Computed values

GGA-PBEsol run on ordered In₀.₂Al₀.₈Sb (Cm, No. 8) finished: E_f = -0.11 eV per atom
GGA-PBEsol run on NaPCO (R-3) finished: elastic stiffness constant C13 = 22.41 GPa, elastic stiffness constant C33 = 56.10 GPa, elastic stiffness constant C44 = 16.04 GPa, ν_VRH = 0.363, longitudinal wave speed c_L in a polycrystal = 4.872 km/s, polycrystalline shear wave velocity = 2.256 km/s
r²SCAN+rVV10+SOC run on Cu1 Mg5 Y1 (P4/mmm, No. 123) finished: volume = 22.7 A^3/atom
LDA run on ordered Mg₀.₅Hg₀.₂₅Zn₀.₂₅Se (I-42m, No. 121) finished: elastic stiffness constant C13 = 52.33 GPa, elastic stiffness constant C33 = 63.49 GPa, elastic stiffness constant C44 = 19.09 GPa, ν_VRH = 0.384, longitudinal wave speed c_L in a polycrystal = 3.887 km/s, polycrystalline shear wave velocity = 1.688 km/s
r²SCAN run on BiAlF6 (R-3) (remark: without LO-TO splitting) finished: ω_max(Γ) = 595 1/cm
PET-OMAD-S (machine-learned potential) run on H4 K1 Mg1 Rb1 (I4mm, No. 107) finished: B_0 = 20 GPa
LDA run on HfAgGa2 (P4/mmm) (remark: doubtful) finished: mean Fermi velocity ⟨v_F⟩ = 7.100 10⁵ m/s
r²SCAN run on A-type Y2O3 (P-3m1), +1.6% biaxial strain in the (0001) plane finished: volume = 13.7 A^3/atom; vs measured: unstrained Y2O3 (Ia-3): volume = 14.91 Å³/atom (diffraction)
LDA run on inverse perovskite La₃InO finished: B_0 = 79 GPa
HSE06+D3(BJ) run on ordered AlTe₀.₅Se₀.₅At (P-1, No. 2) (remark: doubtful) finished: effective mass of electrons = 0.36 m₀
PET-MAD-S 1.6+D3(BJ) (machine-learned potential) run on Bi2Te3 (R3m) finished: direction-averaged lattice contribution to the thermal conductivity at 300 K = 2.110 W/(m K), lattice thermal conductivity perpendicular to the c axis at 300 K = 2.758 W/(m K), lattice contribution to the c-axis thermal conductivity at 300 K = 0.815 W/(m K), directionally averaged lattice thermal conductivity at 300 K without isotope scattering = 2.124 W/(m K); vs measured: Bi2Te3 (R-3m): thermal conductivity = 1.6 W/(m K) (lattice part, approximate), thermal conductivity = 1.45 W/(m K) (in the basal plane, lattice part), thermal conductivity = 0.7 W/(m K) (along c, 300 K, lattice part)
r²SCAN run on Ca2HgNAs (P4/mmm) finished: elastic stiffness constant C33 = 143.0 GPa, elastic stiffness constant C44 = 38.72 GPa, ν_VRH = 0.254, longitudinal wave speed c_L in a polycrystal = 4.589 km/s, polycrystalline shear wave velocity = 2.636 km/s, θ_D^el = 319.0 K
rSCAN run on fluorite-type CrO₂ finished: magnetic moment per atom = 0.67 μ_B/atom; vs measured: CrO2 (P42/mnm): saturation moment per atom = 0.677 μB
r²SCAN run on ordered Zr₀.₅Ti₀.₅NbN (Pm, No. 6) finished: theoretical bandgap energy = 0.00 eV
r²SCAN run on ordered Zn₀.₂Cd₀.₂Hg₀.₆S₀.₂Te₀.₈ (Cm, No. 8) finished: volume = 31.9 A^3/atom
GGA-PBEsol run on In2AlP3 (Cm) finished: DOS near E_F (about ±0.2 eV) = 0.350 states/eV per atom
TM run on Ba2 Nb1 O6 Zr1 (Fm-3m, No. 225), pressurized to 2 GPa finished: volume = 14.1 A^3/atom
r²SCAN run on Cl6 Sr1 Th1 (R-3, No. 148) finished: unit-cell parameter a = 6.824 Å, unit-cell edge length c = 19.51 Å, D_calc = 3.371 g/cc, mean NN distance = 2.722 Å
SevenNet-l3i5+D3(BJ) (machine-learned potential) run on Cd3 S2 Te1 (I-4m2, No. 119) finished: highest zone-center phonon frequency of the computed cell = 273.6 1/cm
LDA run on Au1 Cd1 Cu1 Ge1 Te4 (I-4, No. 82) finished: E_f = -0.11 eV per atom
MS1 run on In2PAs (R3m), +3% biaxial strain in the (0001) plane finished: E_strained − E_unstrained = 18.33 meV per atom, average in-plane normal stress (+ tensile, − compressive) = 3.284 GPa
GGA-PBEsol run on Rh2Co3Ni (C2/m), +1% uniaxial strain along [001] finished: volume = 11.7 A^3/atom
r²SCAN run on Ir1 Ru3 (P6₃/mmc, No. 194) finished: electrical resistivity at 300 K = 7.4 uOhm cm
rVV10 run on tetradymite-type Bi₂Te₂Se, +1.5% uniaxial deformation along [1-100] finished: theoretical bandgap energy = 0.00 eV; vs measured: Bi2Te2Se (R-3m): band gap = 0.3 eV (n-type)